PBEsol run on Pb4SnS2Te3 in R-3m finished: cell volume per atom = 29.6 Å^3/atom
PBEsol run on Pt4Ag in P-1 finished: cell volume per atom = 15.3 Å^3/atom
PBEsol run on Na2LiSb in P63mc finished: cell volume per atom = 25.8 Å^3/atom
SevenNet-l3i5 (machine-learned potential) run on ordered Sn0.375Si0.625 in P-43m finished: cell volume per atom = 26.0 Å^3/atom
PBE run on Ba2PbTi3O9 in P3m1 finished: cell volume per atom = 13.2 Å^3/atom
PET-MAD-S 1.6 (machine-learned potential) run on tetragonal potassium bifluoride finished: cell volume per atom = 13.3 Å^3/atom; vs experimental value: volume 13.68 Å³/atom (diffraction)
PBEsol run on ScInGa3AlN6 in Cm finished: cell volume per atom = 12.3 Å^3/atom
PET-OMat-S (machine-learned potential) run on SnGe4Se2Te3 in Cm finished: cell volume per atom = 27.7 Å^3/atom